Simulation summary

In experiments on Mg1 O2 Zn1 (alloy, P63mc), the band gap is 4.5 eV (film). At the HSE06 level, Mg1 O2 Zn1 in R3̄m, No. 166 shows a theoretical direct band gap of 4.85 eV and a theoretical Eg^SOC of 4.47 eV.
According to HSE06, F6 Ge1 Hf1 in Fm3̄m, No. 225 has a theoretical direct band gap of 6.22 eV, a theoretical Eg^SOC of 6.18 eV and a theoretical smallest same-k valence-to-conduction gap with SOC of 6.18 eV.